CeCu2Ge2 [I4/mmm]
functional: PBE
heat of formation: -0.5 eV per atom

Fe3Co [Cmmm], (010) surface, 5.9 Å film
functional: PBEsol
electronic density of states near the Fermi level (within about 0.2 eV): 0.929 states/eV per atom
spin polarisation near the Fermi level: -48.46 %
highest spin moment of any atom: 2.673 Bohr magnetons

Hf4Sn2SiGeO16 [Pmmm]
functional: PBEsol
direction-averaged hole mass m_h (harmonic mean): 1.703 m0

TaSiC2 [R3m], P substituting for C (next to 3 Si and 1 Ta), 1 in 14
functional: PET-OMAD-S (machine-learned potential)
substitution energy: -0.2 eV

beta-FeB
functional: SevenNet-0 (machine-learned potential)
heat of formation: -0.4 eV per atom
experimental value: formation enthalpy -71.13 kJ/mol (298 K)

wurtzite ZnS, (11-20) face, 7.7 Å thick film
functional: r2SCAN
calculated band gap: 3.3 eV
experimental value: bulk ZnS (2H, P63mc): band gap 3.91 eV (2 K, gap at Gamma)

In2GaP3 [Imm2], (010) surface, 12.1 Å film
functional: WC
remark: doubtful: it includes the strain energy of another functional's geometry
surface energy: 0.7 J/m²

O3-LiCoO2, neutral hydrogen interstitial defect, 28-atom supercell
functional: HSEsol
calculated largest E_g near the Fermi energy: 2.268 eV
calculated E_LUMO − E_HOMO: 0.351 eV
total spin magnetic moment of the cell: 1 Bohr magnetons
highest spin moment of any atom: 0.372 Bohr magnetons

TiNb2N3 [Cmcm]
functional: r2SCAN
heat of formation: -1.5 eV per atom

ZnCdTe2 (zinc cadmium telluride) [P-4m2]
functional: RPBE
calculated band gap: 0.7 eV

white tin (Sn), (110) face, 12.6 Å thick film
functional: PBE
electronic density of states near the Fermi level (within about 0.2 eV): 0.645 states/eV per atom

RuTi intermetallic [Pm-3m]
functional: LDA
atomic volume: 14 Å^3/atom
experimental value: volume 14.47 Å³/atom (diffraction)

Ge2SSe [Pmc21], sheet, 1 layer
functional: PBEsol
direction-averaged hole mass m_h (harmonic mean): 0.293 m0

Hf2Zr2NbN5 (hafnium zirconium niobium nitride) [R3m], phosphorus on the nitrogen site (next to 3 Hf and 3 Nb), 1-in-20 replacement
functional: PBEsol
electronic density of states near the Fermi level (within about 0.4 eV): 0.316 states/eV per atom

CSiO4 [I41md], P substituting for O (1-fold site), 1 in 16
functional: LDA
total spin magnetic moment of the cell: 1 Bohr magnetons
highest spin moment of any atom: 0.428 Bohr magnetons

NaLaW2O8 [C2], neutral W vacancy (site 1 of 2), 24-atom cell
functional: MS2
total spin magnetic moment of the cell: 2 Bohr magnetons
highest spin moment of any atom: 0.429 Bohr magnetons

ZnO, (10-10) film, about 11 Å thick, with Cu for the outermost Zn
functional: WC
calculated band gap: 0.0 eV

Ge2CO2 [I-4m2]
functional: r²SCAN+D3(BJ)
average electron effective mass: 0.30 m0

NaBS2 [P2_1/c], (110) face, 8.5 Å thick film
functional: PBEsol
surface energy: 0.3 J/m²

In2AlGaAs3Sb [Pm]
functional: PBEsol
mass density: 5.221 g/cm3
mean nearest-neighbour (NN) spacing: 2.535 Å
cell parameter a: 6.910 Å
lattice constant b: 4.210 Å
lattice parameter c: 7.356 Å
β (conventional cell): 90.10 °

SiO2 [Cc]
functional: PBE0@PBE
calculated minimum direct band gap: 8.146 eV
experimental value: SiO2 (P42/mnm): optical gap 8.75 eV (single crystal, 290 K, optical absorption threshold)

GaSe (gallium selenide) [P-6m2], atomically thin sheet, 3L
functional: HSE06@PBE
calculated band gap: 2.0 eV
experimental value: GaSe (P-6m2): optical gap 2.4 eV (film, 2 layers, photoluminescence)

Mo2SBr2 [Cmcm], neutral bromine-on-sulfur antisite (6-fold site), 30 atoms per supercell, pure elements as reference
functional: PET-OMat-S (machine-learned potential)
remark: doubtful: it includes the strain energy of another functional's geometry
defect formation energy: 2.2 eV

ZrCuSiAs [P4/nmm]
functional: PBEsol
cell parameter a: 3.640 Å
lattice parameter c: 9.513 Å
mass density: 6.793 g/cm3
mean nearest-neighbour (NN) spacing: 2.572 Å
minimum nearest-neighbour distance: 2.489 Å
experimental value: a = 3.674, c = 9.571 Å (ZrCuSiAs type)